Computed values

Task: estimate the RPBE result for NaAgClBr (R3m) (+1.5% biaxial strain in the (0001) plane).
Answer: calculated band-gap energy 2.47 eV

Q: What does PBE+U give for Na2B2MnO6 (R-3)?
A: The enthalpy of formation is -2.39 eV/atom.

Q: What does DFT (PBE) give for orthorhombic WTa₃O₈ (Pmmm)?
A: The unit-cell edge length a is 2.846 Å, the length of lattice vector b is 7.063 Å, the cell parameter along the c axis is 7.076 Å, the ρ is 9.980 g/cm^3, the nearest-neighbor distance averaged over all atoms is 2.022 Å and the shortest Ta nearest-neighbour distance is 2.017 Å.

Task: estimate the DFT (PBEsol) result for tetragonal TiMoAl₆ (P4/mmm) (biaxial ε∥ = -2.4%, (001) plane).
Answer: volume 14.6 Å3/atom

Task: estimate the WC result for CuPt-ordered Ga₂PAs (R3m).
Answer: volume 21.8 Å3/atom

Task: estimate the SevenNet-0+D3(BJ) (machine-learned potential) result for cubic YIn₃N₄ (Pm3̄m).
Answer: volume 13.3 Å3/atom

Task: estimate the PBE+D3(BJ) result for monoclinic SnGeSiN₄ (Pm) (remark: doubtful).
Answer: hole eff. mass (directional harmonic avg.) 3.283 m_e

Task: estimate the DFT (PBEsol) result for orthorhombic AgInCuSn (Pmn2₁).
Answer: largest Sn–ligand distance in the first coordination shell 3.289 Å

Q: What does r2SCAN meta-GGA give for delafossite CuRhO₂ (R3̄m) (uniaxially strained by +0.8% along [11̄00]) (remark: doubtful)?
A: The conduction-band effective mass is 0.56 m_e.

Q: What does PET-OMat-S (machine-learned potential) give for tetragonal Ge₄SnS₃Te₂ (I4mm)?
A: The enthalpy of formation is -0.13 eV/atom.

Q: What does DFT (PBEsol) give for B32 LiCd (remark: without LO-TO splitting)?
A: The highest-frequency Γ mode without LO–TO splitting is 339 1/cm.

Q: What does r2SCAN meta-GGA give for SnGeSi2O8 (Pmmm) (+3% biaxial strain in the (001) plane)?
A: The calculated band-gap energy is 2.02 eV.

Task: estimate the DFT-LDA result for Ti₃C₂Si MAX phase.
Answer: density of states within about 0.4 eV of the Fermi energy 0.305 states/eV per atom

Q: What does MACE-MPA-0 (machine-learned potential) give for PdCd3 (Pm-3m) (remark: without LO-TO splitting)?
A: The highest-frequency Γ mode without LO–TO splitting is 140 1/cm.

Task: estimate the MACE-MPA-0 (machine-learned potential) result for rhombohedral Sn₃SiO₈ (R3̄).
Answer: elastic stiffness c44 96.75 GPa, νH 0.291, polycrystalline longitudinal elastic wave velocity vl 7.500 km s⁻¹, polycrystalline transverse sound velocity 4.075 km s⁻¹ and Debye characteristic temperature from elastic data 620.8 K

In experiments on unstrained TaPbS2 (hexagonal, P63/mmc), a = 3.32 Å.
Task: estimate the DFT (PBE) result for hexagonal TaPbS₂ (P6₃/mmc) (biaxial ε∥ = -0.8%, (0001) plane).
Answer: unit-cell edge length a 3.345 Å, cell parameter along the c axis 18.05 Å, ρ 8.588 g/cm^3, nearest-neighbor distance averaged over all atoms 2.600 Å, shortest S nearest-neighbour distance 2.481 Å and largest S–ligand distance in the first coordination shell 2.481 Å

Task: estimate the r2SCAN meta-GGA result for dhcp palladium.
Answer: density of states within about 0.2 eV of the Fermi energy 2.059 states/eV per atom

Q: What does DFT (PBE) give for CdPbTe2 (P3m1)?
A: The conduction-band effective mass is 0.18 m_e.

Q: What does DFT-LDA give for Hf2P (P-62m) (+1.5% biaxial strain in the (0001) plane)?
A: The density of states within about 0.2 eV of the Fermi energy is 0.825 states/eV per atom.

Task: estimate the DFT (PBE) result for rhombohedral Hf₂Sn₃O₁₀ (R3̄m).
Answer: conduction-band effective mass 0.31 m_e

Q: What does DFT (PBEsol) give for ZrNbCSi (R3m)?
A: The enthalpy of formation is -0.63 eV/atom.

Task: estimate the r2SCAN meta-GGA result for rhombohedral AuAlC₂O₆ (R3̄).
Answer: calculated direct gap Eg,dir 1.984 eV

Task: estimate the DFT (PBE) result for 2H-ScCuO2 (P63/mmc) (+1.6% biaxial strain in the (0001) plane, other dimensions held).
Answer: nearest-neighbor distance averaged over all atoms 1.930 Å, shortest Sc nearest-neighbour distance 2.158 Å and largest Sc–ligand distance in the first coordination shell 2.158 Å

Measurements on RuO2 (P42/mnm) find a volume of 10.45 Å³/atom (diffraction).
Q: What does GFN1-xTB (tight binding) give for rutile ruthenia?
A: The volume is 10.6 Å3/atom.

Task: estimate the PET-OMat-S (machine-learned potential) result for hexagonal Pb₃C₂Ge (P6₃mc).
Answer: enthalpy of formation 1.16 eV/atom

Q: What does r2SCAN meta-GGA give for cubic RbAgSe (F4̄3m)?
A: The volume is 31.3 Å3/atom.

In experiments on CsPbI3 (Pnma) at ambient pressure, the volume is 44.39 Å³/atom (293 K, diffraction).
Q: What does DFT (PBEsol) give for alpha-CsPbI3 (Pm-3m) (at 2 GPa)?
A: The volume is 44.9 Å3/atom.

Q: What does DFT (PBE) give for rhombohedral In₃Ga₂N₅ (R3m)?
A: The G_VRH is 62.48 GPa, the modulus of elasticity (Hill average) is 162.4 GPa, the elastic stiffness c11 is 229.4 GPa, the elastic stiffness c12 is 89.09 GPa, the elastic stiffness c13 is 75.25 GPa and the elastic stiffness c33 is 279.8 GPa.

Q: What does LDA+U give for hexagonal CdZnSe₂ (P6₃mc) (biaxial ε∥ = +3%, (0001) plane)?
A: The conduction-band effective mass is 0.06 m_e.

Task: estimate the PW91 result for tetragonal Mn₆PbGeC₂ (P4/mmm) (remark: doubtful: the average over energy may be far from the value at the Fermi level itself, and can even change the other way).
Answer: density of states within about 0.2 eV of the Fermi energy 0.796 states/eV per atom and electron spin polarization in an energy window around EF -47.99 %

Q: What does rev-vdW-DF2 give for trigonal InGa₃N₃Sb (P3m1) (biaxial ε∥ = +2%, (0001) plane)?
A: The unit-cell edge length a is 3.267 Å, the cell parameter along the c axis is 14.27 Å, the ρ is 6.140 g/cm^3, the nearest-neighbor distance averaged over all atoms is 2.110 Å, the shortest In nearest-neighbour distance is 2.263 Å and the largest In–ligand distance in the first coordination shell is 2.263 Å.

Q: What does MACE-MPA-0 (machine-learned potential) give for tetragonal Sr₂RuTiO₆ (I4/m)?
A: The elastic stiffness c11 is 236.1 GPa, the elastic stiffness c12 is 107.2 GPa, the elastic stiffness c13 is 117.5 GPa, the elastic stiffness c33 is 257.5 GPa and the elastic stiffness c44 is -40.86 GPa.